Computed values

## tetragonal La3MnSb (space group P4mm, #99)
MACE-MPA-0 (machine-learned potential) results
formation energy: -0.35 eV/atom

## orthorhombic SO2 (sulfur dioxide) (space group Aea2, #41)
HSE06+D3(BJ) results
formation energy: -1.06 eV/atom

## orthorhombic InGa3Sb4 (space group Amm2, #38)
r2SCAN meta-GGA results
formation energy: -0.22 eV/atom

## orthorhombic Li2ZrO3 (lithium zirconate) (space group Cmmm, #65)
HSE06 hybrid DFT results
formation energy: -2.85 eV/atom
experiment: Li2ZrO3 (C2/c): formation enthalpy = -1777 kJ/mol, or -3.069 eV/atom (298.15 K, isoperibol solution calorimetry)

## rhombohedral PdPbF6 (space group R-3, #148)
SG4 results
remark: doubtful: it includes the strain energy of another functional's geometry
formation energy: -1.67 eV/atom

## MgZn2P2 (space group P-3m1)
TM results
remark: doubtful: the cell isn't fully relaxed
formation energy: -0.36 eV/atom

## Ir5Ni (space group P4/mmm)
SevenNet-0 (machine-learned potential) results
formation energy: 0.04 eV/atom

## rhombohedral VSn2S3Se3 (space group R3, #146)
HSE06+D3(BJ) results
formation energy: -0.56 eV/atom

## monoclinic Sr2YAgTe4 (space group P2/m, #10)
DFT-LDA results
remark: doubtful: it includes the strain energy of another functional's geometry
formation energy: -1.22 eV/atom

## hexagonal AlCo6P4 (space group P-6m2, #187)
HSE06 hybrid DFT results
formation energy: -0.30 eV/atom

## hexagonal Lu3ScB8 (space group P6/mmm, #191)
DFT (PBEsol) results
formation energy: -0.78 eV/atom

## Co3Ge2 (space group R-3m)
HSE06 hybrid DFT results
remark: doubtful: it relaxed to a cell whose proportions differ from the given one's by over 8%
formation energy: -0.15 eV/atom

## trigonal CdHg5S2Te4 (space group P3m1, #156)
DFT-LDA results
remark: doubtful: it includes the strain energy of another functional's geometry
formation energy: -0.18 eV/atom

## Sr2Cd3O5 (space group Cmmm)
r2SCAN+rVV10 results
formation energy: -1.79 eV/atom

## monoclinic CuAlSeS (space group Pm, #6)
PET-OMAD-S (machine-learned potential) results
formation energy: -0.57 eV/atom

## tetragonal KGaTe2 (space group I-42d, #122)
r2SCAN meta-GGA results
formation energy: -0.81 eV/atom

## orthorhombic Pb3ZnSe4 (space group Amm2, #38)
r2SCAN+SOC results
remark: doubtful: it includes the strain energy of another functional's geometry
formation energy: -0.53 eV/atom

## trigonal SrGa2H2 (space group P-3m1, #164)
PET-OMAD-S (machine-learned potential) results
formation energy: -0.47 eV/atom

## Cu2AgAl3O6 (space group C2/m)
r2SCAN meta-GGA results
formation energy: -2.29 eV/atom

## orthorhombic W2AlNi (space group Pmm2, #25)
MACE-MPA-0 (machine-learned potential) results
formation energy: 0.03 eV/atom

## orthorhombic TiIrGeSi (space group Cmmm, #65)
HSE06 hybrid DFT results
remark: doubtful: it relaxed to a cell whose proportions differ from the given one's by over 8%
formation energy: -0.41 eV/atom

## triclinic Ra3Sr3Se2O4 (space group P-1, #2)
optB86b-vdW results
remark: doubtful: it includes the strain energy of another functional's geometry
formation energy: -2.38 eV/atom

## tetragonal TiNi2P2 (space group I4/mmm, #139)
HSE06 hybrid DFT results
remark: doubtful: it includes the strain energy of another functional's geometry
formation energy: -0.77 eV/atom

## tetragonal Sb2Te (space group P4/nmm, #129)
HSE06+D3(BJ) results
formation energy: 0.16 eV/atom